Calculated properties

- tetragonal Al2CTe (No. 122): HSE06 theoretical smallest direct band-gap energy Eg,dir 1.38 eV
- Cs3YF6 (I4/mmm): HSE06 theoretical smallest direct band-gap energy Eg,dir 7.32 eV
- CdI2-type zirconium diselenide: HSE06 theoretical smallest direct band-gap energy Eg,dir 1.74 eV, theoretical band gap including spin-orbit coupling 0.61 eV [expt.: smallest direct gap 1.61 eV, band gap 1.18 eV]
- monoclinic AgAs2MnO7 (No. 5): HSE06 theoretical smallest direct band-gap energy Eg,dir 2.24 eV, D_calc 5.09 g/cc, formation energy ΔEcp relative to the most competing phases 28 meV/atom
- triclinic Ba2MoO5 (No. 1): HSE06 theoretical smallest direct band-gap energy Eg,dir 4.05 eV, D_calc 4.77 g/cc, formation energy ΔEcp relative to the most competing phases 36 meV/atom
- monoclinic CrO5Ti2 (No. 15): HSE06 theoretical smallest direct band-gap energy Eg,dir 0.66 eV
- Ga2Si2O7 (C2/c): HSE06 theoretical smallest direct band-gap energy Eg,dir 5.98 eV
- orthorhombic K2P2S6 (No. 71): HSE06 theoretical smallest direct band-gap energy Eg,dir 2.73 eV
- tetragonal Cu2O2Sr (No. 141): r²SCANh theoretical smallest direct band-gap energy Eg,dir 2.91 eV, theoretical band gap including spin-orbit coupling 2.87 eV, D_calc 5.63 g/cc, formation energy ΔEcp relative to the most competing phases 18 meV/atom [expt.: band gap 3.3 eV, band gap 3.3 eV (tetragonal, direct), density 5.51 g/cm³ (single crystal, direct density measurement)]
- cubic Ba2O6TeZn (No. 225): HSE06 theoretical smallest direct band-gap energy Eg,dir 2.62 eV, theoretical band gap including spin-orbit coupling 2.62 eV [expt.: Ba2O6TeZn (12-layer polytype, R-3m): band gap 3.52 eV (powder, UV-visible absorption)]
- orthorhombic InScTe3 (No. 36): HSE06 theoretical smallest direct band-gap energy Eg,dir 1.27 eV, theoretical band gap including spin-orbit coupling 0.86 eV
- trigonal BeCaO2 (No. 152): HSE06 theoretical smallest direct band-gap energy Eg,dir 7.08 eV
- HIO3 (P212121): HSE06 theoretical smallest direct band-gap energy Eg,dir 4.53 eV
- KSi3As3 (Pbam): HSE06 theoretical smallest direct band-gap energy Eg,dir 2.07 eV
- monoclinic K2WO4 (dipotassium tungstate) (No. 12): HSE06 theoretical smallest direct band-gap energy Eg,dir 6.40 eV, theoretical band gap including spin-orbit coupling 6.20 eV
- tetragonal AgAlTe4Zn2 (No. 121): HSE06 theoretical smallest direct band-gap energy Eg,dir 2.08 eV
- orthorhombic AlAs2K2Na (No. 72): HSE06 theoretical smallest direct band-gap energy Eg,dir 2.08 eV
- cubic IrSbTe (No. 198): HSE06 theoretical smallest direct band-gap energy Eg,dir 1.61 eV, theoretical band gap including spin-orbit coupling 1.22 eV
- bonazziite (arsenic(II) sulfide): HSE06+D3 theoretical smallest direct band-gap energy Eg,dir 2.28 eV, D_calc 3.82 g/cc [expt.: As4S4 (realgar, P21/c): density 3.591 g/cm³ (298 K, X-ray)]
- orthorhombic AsGaS3 (No. 36): rev-vdW-DF2 theoretical smallest direct band-gap energy Eg,dir 1.78 eV
- tetragonal MnS4Zn3 (No. 121): HSE06 theoretical smallest direct band-gap energy Eg,dir 3.32 eV
- orthorhombic Cl3F6HOPSb (No. 62): HSE06 theoretical smallest direct band-gap energy Eg,dir 6.70 eV
- monoclinic Na2CN2 (sodium cyanamide) (No. 12): HSE06 theoretical smallest direct band-gap energy Eg,dir 4.72 eV
- monoclinic BaMgO7Si2Sr (No. 4): HSE06 theoretical smallest direct band-gap energy Eg,dir 6.43 eV, theoretical band gap including spin-orbit coupling 6.30 eV